DFT results

We ran HSE06@PBE on WMoSe2Te2 (space group P3m1) and found that its calculated lowest direct bandgap is 1.768 eV.
When AgCuIn2Se2S2 (space group P-4) (+1.6% biaxial strain in the (100) plane, other dimensions held) is calculated with PBEsol0, the calculated lowest direct bandgap is 1.524 eV.
We ran GW (G0W0 from PBE) on Sb2SSeTe (space group R3m) and found that its calculated lowest direct bandgap is 0.638 eV.
When GeHf2O6 (space group C222) is calculated with GGA-PBEsol, the calculated lowest direct bandgap is 4.540 eV.
When alpha-cesium tin iodide (under uniaxial strain of +2.4% in the [111] direction, other dimensions fixed) is calculated with HSE06@PBE, the calculated lowest direct bandgap is 0.919 eV.
When MgCd2Te3 (space group P3m1) (under uniaxial strain of -1.2% in the [11-20] direction) is calculated with HSE06@PBE, the calculated lowest direct bandgap is 1.771 eV.
When HfTi2SiO8 (space group Pmmm) (in the unit cell of HfTi2GeO8) is calculated with GGA-PBEsol, the calculated lowest direct bandgap is 1.281 eV.
We ran HSE on In2Ga2PAs2Sb (space group Pmm2) (under uniaxial strain of +0.8% in the [001] direction) and found that its calculated lowest direct bandgap is 0.600 eV.
We ran GFN1-xTB (tight binding) on a sheet of CuI and found that its calculated lowest direct bandgap is 5.261 eV.
When GeSi2N4 (space group Pm) (under biaxial strain of -0.5% in the (100) plane) is calculated with GGA-PBEsol, the calculated lowest direct bandgap is 3.650 eV.
When PtS (space group P42/mmc) (+2% biaxial strain in the (001) plane) is calculated with HSE06@PBE, the calculated lowest direct bandgap is 1.712 eV. Experiment gives unstrained PtS (tetragonal, B17, P42/mmc) an optical gap of 0.8 eV (polycrystal).
When a sheet of GaS is calculated with HSE06@PBE, the calculated lowest direct bandgap is 3.154 eV.
When marcasite-type iron diphosphide (space group Pnnm) is calculated with GW (G0W0 from PBE), the calculated lowest direct bandgap is 0.957 eV.
We ran HSE06@PBE on wurtzite silicon carbide (under uniaxial strain of -1% in the [0001] direction) and found that its calculated lowest direct bandgap is 4.966 eV. Experimentally, unstrained SiC (cubic, F-43m) has a smallest direct gap of 6.0 eV (300 K).
We ran DFT-LDA on beta-bismuth monoiodide (under uniaxial strain of +3% in the [100] direction, other dimensions fixed) and found that its calculated lowest direct bandgap is 0.538 eV. In experiments on BiI (C2/m), the band gap is 0.12 eV (at 316 K, by angle-resolved photoemission, on a single crystal).
We ran HSE on Sc2BiO4Br (space group P4/mmm) and found that its calculated lowest direct bandgap is 3.590 eV.
When In2AlP2As (space group P3m1) is calculated with DFT-LDA, the calculated lowest direct bandgap is 0.578 eV.
When Cu2InGaO4 (space group P-3m1) (under uniaxial strain of +2.4% in the [1-100] direction) is calculated with GGA-PBEsol, the calculated lowest direct bandgap is 0.945 eV.
We ran GFN1-xTB (tight binding) on Ge3Si5 (space group Cm) and found that its calculated lowest direct bandgap is 0.644 eV.
We ran WC on BaPbHf2O6 (space group Amm2) and found that its calculated lowest direct bandgap is 3.940 eV.
We ran GGA-PBEsol on HfZrSi2O8 (space group I-4) and found that its calculated lowest direct bandgap is 4.461 eV.
We ran B3LYP+D3(BJ)-ATM on Ba2BiTaO6 (space group R-3) (-0.8% biaxial strain in the (0001) plane) and found that its calculated lowest direct bandgap is 4.081 eV. Experimentally, Ba2BiTaO6 (R-3) has a band gap of 3.2 eV (film, 40 nm, optical absorption).
We ran HSE06@PBE on OII-hafnium oxide (under biaxial strain of +2% in the (010) plane) and found that its calculated lowest direct bandgap is 4.842 eV. In experiments on unstrained HfO2 (monoclinic, P21/c), the smallest direct gap is 5.61 eV (powder, 300 K, diffuse reflectance).
When hexagonal mercuric oxide (under uniaxial strain of +1.5% in the [1-100] direction, other dimensions fixed) is calculated with HSE06@PBE, the calculated lowest direct bandgap is 2.419 eV.
When scandium nitride (space group P6_3mc) (in the unit cell of InN) is calculated with r²SCAN, the calculated lowest direct bandgap is 3.313 eV. As measured, unstrained ScN (rock-salt, Fm-3m) has a smallest direct gap of 2.1 eV.
We ran optB88-vdW on 3R-tungsten disulfide and found that its calculated lowest direct bandgap is 1.814 eV. In the lab, WS2 (R3m) shows a smallest direct gap of 2.06 eV (3R, 77 K, A exciton transition energy, exciton binding not added).
When In3GaO6 (space group R3) is calculated with GGA-PBEsol, the calculated lowest direct bandgap is 1.177 eV.
We ran GGA-PBEsol on a 2D sheet of WSSe (ε_biax = +1.5% in plane) and found that its calculated lowest direct bandgap is 1.634 eV.
We ran HSE on Sn4S7Te (space group R3m) (+2% biaxial strain in the (0001) plane) and found that its calculated lowest direct bandgap is 1.001 eV.
We ran PBE0@PBE on LiBiO3 (space group R-3c) (+1% biaxial strain in the (0001) plane) and found that its calculated lowest direct bandgap is 2.119 eV. In experiments on unstrained LiBiO3 (Pccn), the optical gap is 1.63 eV (diffuse reflectance).
We ran HSE06@PBE on scheelite hafnium germanate and found that its calculated lowest direct bandgap is 6.321 eV.
We ran PBE0@PBE on AlB3N4 (space group C2/m) ((001) biaxial strain, ε_∥ = +1%, ε_⊥ = 0) and found that its calculated lowest direct bandgap is 4.857 eV.